Calculated properties

CrRh2Te4 (C2/m, No. 12) by PBEsol → volume 21.7 Å³/atom
MnCr (P4/nmm, No. 129) by PBEsol → volume 10.8 Å³/atom
Fe5Al3 (Im-3m, No. 229), -1% biaxial strain in the (001) plane by PBEsol → volume 11.1 Å³/atom
ZrCuSiP (P4/nmm, No. 129) by PBEsol → volume 14.8 Å³/atom
Heusler MnCo2Ge, +3% biaxial strain in the (001) plane by PBEsol → volume 11.6 Å³/atom
Pt6Al8Si (R-3) by PET-MAD-S 1.6 (machine-learned potential) → volume 15.9 Å³/atom
alpha-quartz silica (P3221, No. 154) by rigid-ion Morse (force field) → volume 12.7 Å³/atom; vs measured: volume = 12.57 Å³/atom (diffraction)
Ag4Co3IrTe8 (R-3m), -1% biaxial strain in the (0001) plane by r2SCAN → volume 25.3 Å³/atom